DFT results

strontium telluride (SrTe) (P6_3/mmc) | rVV10 | calculated smallest direct gap 2.041 eV; vs experimental value: SrTe (Fm-3m): smallest direct gap 3.6 eV (optical spectroscopy)
Cd3Au3Ag2 (C2/m) | HSE06 hybrid DFT | calculated band gap 0.0 eV
ZnGa2STe3 (P1) | DFT (PBEsol) | bulk modulus 37 GPa
TiSnO4 (I4_1md) | RPA@r2SCAN | energy of mixing from SnO2 and TiO2 in the P42/mnm structure 38.72 meV/atom